1. Rb<sub>2</sub>TeBrF<sub>6</sub> (space group No. 225): SevenNet-0 (machine-learned potential) E<sub>f</sub> -2.08 eV per atom
2. PbCd<sub>2</sub>SSe<sub>2</sub> (space group No. 164): PET-OMAD-S (machine-learned potential) E<sub>f</sub> -0.50 eV per atom
3. NiTa<sub>2</sub>O<sub>6</sub> (nickel tantalate) (space group No. 2), (001) plane strained biaxially by +2%: r2SCAN meta-GGA maximum spin magnetic moment on a single atom 1.633 μ_B; vs experimental value: unstrained NiTa2O6 (tri-rutile, P42/mnm): ordered moment = 1.93 μB (for Ni, 2 K, neutron powder diffraction)
4. Zr<sub>2</sub>Ti<sub>3</sub>N<sub>5</sub> (space group No. 12), (001) plane strained biaxially by +0.75%: DFT (PBE) cell volume per atom 10.8 Å^3/atom